PET-OMat-S (machine-learned potential) predicts that tetragonal PtCo2Pd (P4mm) (remark: without LO-TO splitting) has a highest Γ-point phonon frequency of 238 1/cm.

PBEsol+DMFT predicts that tetragonal Ta2Ru (I4/mmm) has a highest long-lived on-site d-electron moment in the paramagnetic (PM) phase of 0.154 μ_B, a largest instantaneous d-shell magnetic moment of 1.518 μ_B and a quasiparticle mass enhancement 1/Z of 1.126.

LC-ωPBE predicts that BeZnSi2Sb2P2 (C2) has a BeZnSi2P4–BeZnSi2Sb4 mixing energy (I-4 endmembers as reference) of 86.69 meV/atom.

LDA predicts that cubic CsTaN2 (Fd-3m) (lattice fixed to that of CsVN2) (remark: without LO-TO splitting) has a highest Γ-point phonon frequency of 1504 1/cm.

r2SCAN predicts that Ti4C2AsP (P-6m2) (on the lattice of Ti4C2SbP) has a ρ(300 K) of 80.3 μΩ cm.

vdW-DF3-opt1 gives tetragonal Y5Ga (P4/mmm) a computed band gap Eg of 0.00 eV.

HSE06 predicts that monoclinic LuCo (P21/m) (remark: doubtful: it relaxed to a cell whose proportions differ from the given one's by over 8%) has a volume of 18.6 Å3/atom.

PET-OMat-S (machine-learned potential) predicts that Na2TlGaSe6 (Cm) (remark: without LO-TO splitting) has a highest Γ-point phonon frequency of 205 1/cm.

r2SCAN predicts that wurtzite beryllium telluride (P63mc) (under 4 GPa) has a computed min. direct gap of 3.341 eV. Experiment gives BeTe (F-43m) at ambient pressure a smallest direct gap of 4.2 eV.

r2SCAN gives monoclinic Co2SbAsS2 (P21) an orientationally averaged effective hole mass (harmonic average) of 0.535 m₀, a maximum zone-centre phonon frequency ω_max of the modelled cell of 393.7 1/cm and a CoAsS–CoSbS mixing energy (Pca21 endmembers as reference) of 23.89 meV/atom.

PET-OMat-S (machine-learned potential) predicts that tetragonal RhAg2Zn4 (I4/mmm) has a bulk modulus K of 99 GPa.

HSE06 gives tetragonal nickel monosilicide (P4/nmm) a formation energy of -0.48 eV per atom. As measured, NiSi (Pnma) has a formation enthalpy of -20.6 kcal/mol (298 K).

OFR2 gives LaPtAs (I41md) (+3% biaxial strain in the (110) plane) a volume of 22.9 Å3/atom.

r2SCAN+D3(BJ) predicts that SAt (P-1) has a density of 5.262 g/cm3, a mean nearest-neighbour distance of 2.398 Å, a unit-cell edge length a of 4.590 Å, a b-axis length of 5.953 Å, a c-axis length of 6.265 Å and a d_avg (S site to first-shell neighbours) of 2.061 Å.

SCAN+rVV10 predicts that GaNbO4 (I-4m2) (remark: doubtful) has an electron effective mass of 0.56 m₀.

OFR2 predicts that TiSiC2 (P3m1) has a volume of 11.7 Å3/atom.

PBEsol gives Ca2CdO3 (P-3m1) a formation energy of -2.40 eV per atom.

mBEEF predicts that monoclinic Rb2YScS4 (P2/m) has a volume of 26.4 Å3/atom.

PBEsol predicts that orthorhombic Hf3Mn2In (Cmmm) has a θD^el of 286.2 K.

PET-OMat-S+D3(BJ) (machine-learned potential) predicts that SnSiSe4 (P-1) has a maximum zone-centre phonon frequency ω_max of the modelled cell of 375.1 1/cm.

PBEsol gives hexagonal NbW3CN3 (P-6m2) a ρ(300 K) of 18.9 μΩ cm.

Stillinger-Weber (force field) predicts that zinc-blende ZnS (F-43m) has a volume of 19.7 Å3/atom. In experiments on it, the volume is 19.09 Å³/atom (diffraction).

HSEsol gives MgZn5O6 (P-3m1) (at 12 GPa) a computed band gap Eg of 3.43 eV.

PBEsol gives orthorhombic MgHg2Te3 (Cmc21) a volume of 34.1 Å3/atom.